FeCo4Mn (P6/mmm), -1.2% uniaxial strain along [0001] / SevenNet-0 (machine-learned potential) / strain energy per atom: 1.326 meV/atom / uniaxial stress (tension positive): -3.210 GPa
AlBAsSb (R3m, No. 160), at 2 GPa / DFT (r2SCAN) / D(E) averaged from about 0.2 eV below to about 0.2 eV above E_F: 0.281 states/eV per atom / mean magnitude of the group velocity on the Fermi surface: 10.29 10⁵ m/s
manganese aluminum boride MAB phase / BEEF-vdW / D(E) averaged from about 0.2 eV below to about 0.2 eV above E_F: 0.494 states/eV per atom / spin polarization near the Fermi level: 25.44 % / maximum site-projected spin moment: 0.395 μB [lab value: ordered moment 0.71 μB (for Mn, at 1.6 K, by neutron diffraction)]
Ta2Pd3Ag intermetallic (P4mm, No. 99) / hybrid DFT (HSE06) / calculated energy band gap: 0.00 eV
Bi3AsSe6 (R3m, No. 160) / rVV10 / ΔH_f: -0.29 eV per atom
scandium zinc gallium germanide (Sc3ZnGa3Ge2) (P-62m, No. 189) / AM05 / D(E) averaged from about 0.2 eV below to about 0.2 eV above E_F: 0.449 states/eV per atom
rubidium lithium calcium selenide (RbLiCaSe2) (I-4m2, No. 119) / DFT (r2SCAN) / atomic volume: 30.9 Å³ per atom
SiSn (P-6m2), +1.6% biaxial strain in the (0001) plane / DFT (PBEsol) / atomic volume: 27.5 Å³ per atom
Sr5Se4Te (Immm) / GLLB-SC / calculated direct gap E_g,dir: 4.089 eV
magnesium zinc oxide (Mg3ZnO4) (I-42m, No. 121) / DFT (PBEsol) (remark: without LO-TO splitting) / highest Γ-point phonon frequency: 544 1/cm
K3Mg2BiO6 (C2/m) / MACE-MPA-0 (machine-learned potential) / softest optical mode frequency at q = 0 (negative if unstable): 99.61 1/cm
Mg3Pd6Ag2Au intermetallic (C2/m, No. 12) / DFT (PBEsol) / atomic volume: 15.5 Å³ per atom
In2Ge2ScGaS6 (C2, No. 5) / hybrid DFT (HSE06) / ΔH_f: -0.66 eV per atom
FeSeS (Pmn21, No. 31) / PET-OMat-S (machine-learned potential) / ΔH_f: -0.42 eV per atom
LaGa2AlSb4 (C2/m) / DFT (r2SCAN) / ΔH_f: -0.22 eV per atom
Rh5Pt intermetallic (P4/mmm, No. 123), on the lattice of Pd5Pt / DFT (PBEsol) (remark: without LO-TO splitting) / highest Γ-point phonon frequency: 204 1/cm
SnGeMo2O8 (Imm2, No. 44) / DFT (PBEsol) (remark: not the ground state) / ΔH_f: -1.74 eV per atom
titanium monosilicide (TiSi) (P4/mmm, No. 123), on the lattice of TiAl / hybrid DFT (HSE06) / mean magnitude of the group velocity on the Fermi surface: 5.641 10⁵ m/s
Ba2Al (I4/mmm) / DFT (PBEsol) / softest optical mode frequency at q = 0 (negative if unstable): 67.60 1/cm / phonon-limited basal-plane resistivity at 300 K: 30.28 micro-ohm cm / phonon contribution to the c-axis resistivity at 300 K: 84.45 micro-ohm cm / total EPC strength λ: 0.485 / electron mean free path at 300 K: 6.263 nm
MnRh2Al3 intermetallic (P4/mmm, No. 123), +1% biaxial strain in the (110) plane / r²SCAN+SOC / total magnetic moment per atom: 0.45 Bohr magnetons per atom
Ga2Al2N3As (P3m1) / DFT (r2SCAN) (remark: without LO-TO splitting) / highest Γ-point phonon frequency: 704 1/cm
MgK2GeSe4 (I-42m, No. 121) / PET-MAD-S 1.6 (machine-learned potential) / atomic volume: 27.2 Å³ per atom
Pt2Ti2GeSi (R3m, No. 160), -2% biaxial strain in the (0001) plane / DFT (r2SCAN) / unit-cell edge length a: 4.092 angstrom / cell parameter along the c axis: 41.59 angstrom / mass density: 9.688 g cm⁻³ / mean distance to the closest neighbouring atom: 2.524 angstrom / smallest first-neighbour distance of germanium: 2.536 angstrom / longest Ge bond length in the first coordination shell: 2.605 angstrom
ZrSiCSn (P3m1) / SCAN+rVV10 / atomic volume: 19.0 Å³ per atom